DFT results

Compound; Symmetry; Theory; Remark; Result; expt.
BaS2 (barium disulfide); I4/mcm; r2SCAN meta-GGA; -; average volume per atom 27.8 Å^3/atom; BaS2 (C2/c): volume = 29.04 Å³/atom (diffraction)
Li2CuAl; F-43m; GGA-PBEsol; -; "ωln 22.5 meV; clean-limit London penetration depth 29 nm; clean-limit coherence length 9967 nm; electron–phonon coupling constant times mean square phonon energy 304 meV²"; -
Zn2P2Se6 (zinc phosphorus triselenide); P-31m; rev-vdW-DF2; -; "calculated difference between the minimum direct gap and the fundamental band gap of the freestanding monolayer 0.27 eV; monolayer ionization potential 5.68 eV; work function difference ΔΦ between the two faces of a free-standing layer 0.00 eV; calculated band gap increase from bulk to freestanding monolayer 0.42 eV; isolated-layer net areal moment density m/A 0 μB per nm²"; -
CsCrBr3 (caesium chromium tribromide); C2/c; r2SCAN+rVV10; or more; effective electron mass mn* in the direction of largest mass 50 m_e; -
moncheite (platinum ditelluride); -; rev-vdW-DF2; -; "density 9.94 g/cm³; energy relative to competing phases -74 meV/atom; DOS at EF 0.46 per eV per atom"; density = 10.16 g/cm³ (moncheite)
In2Ni; I4/mcm; GGA-PBEsol; -; "fully quasi-harmonic average linear thermal expansivity at 300 K using the PBEsol functional 20.4 ppm/°C; PBEsol thermal expansion mode cancellation ratio −α_neg/α_pos at 300 K 0.0 %"; -
SrThP2O8; P-1; r2SCAN meta-GGA; -; "density 5.62 g/cm³; energy relative to competing phases -54 meV/atom; cohesive energy per atom 6.33 eV/atom"; -
MgH3SCl3; R3m; time-dependent LDA; -; main EELS peak energy (TDDFT) 20.7 eV; -
Sc2CF2; P-3m1; r2SCAN+D4; -; calculated band-gap energy 1.25 eV; -
rhombohedral sodium hexafluoroarsenate(V); R-3; r2SCAN meta-GGA; -; net spin moment 0.00 μ_B/atom; -
K3AuTe2; R-3c; HSE06 hybrid DFT; -; calculated minimum direct energy gap 3.20 eV; -
OsBaNa2H6; F-43m; r2SCAN meta-GGA; -; net spin moment 0.00 μ_B/atom; -
LiCrSe2; R-3m; r2SCAN meta-GGA; -; "density 4.85 g/cm³; energy relative to competing phases 18 meV/atom; cohesive energy per atom 3.63 eV/atom"; -
Tc2Li3Si4; P-3m1; GGA-PBEsol; -; "density 4.55 g/cm³; DOS at EF 0.52 per eV per atom"; -
β-trilithium vanadate; -; r2SCAN, static, by perturbation theory; -; "powder-averaged static SHG coefficient 1.51 pm/V; maximum static SHG coefficient for parallel polarizations 2.16 pm/V"; -
CsLuGeO4; Pna21; r2SCAN meta-GGA; -; "electronic contribution to the dielectric constant 2.73; min. optical phonon freq. (Γ point) -58 1/cm; ω_max(Γ) with LO–TO splitting 919 1/cm"; -
OsV14Sb; R-3m; r2SCAN meta-GGA; -; ΔHf -0.16 eV/atom; -
MoMnRh2; I4/mmm; r2SCAN meta-GGA; -; rms group velocity of electrons at the Fermi energy 3.68 10⁵ m/s; -
HfZr; P-6m2; GGA-PBEsol; -; "isochoric thermal pressure coefficient γV at 300 K calculated with PBEsol 2.03 MPa/K; magnitude of the average linear CTE at 300 K from PBEsol 6.4 ppm/°C"; -
RuLa3; Pnma; r2SCAN meta-GGA; -; calculated band-gap energy 0.00 eV; -
Be3As2 (beryllium arsenide); P4_2/nmc; r2SCAN meta-GGA; -; calculated band-gap energy 0.84 eV; -
Al2Pd2Ba; I4/mmm; r2SCAN meta-GGA; -; average volume per atom 22.7 Å^3/atom; -
KSCN; Ima2; r2SCAN, of the electrons alone, at long wavelengths; -; "refractive index n 1.627; Δn 0.222"; KSCN (Pbcm): refractive index = 1.66 (at 589 nm)
Pb2Al2O5; C2/c; r2SCAN, of the electrons alone, at long wavelengths; -; "refractive index n 2.000; Δn 0.105"; -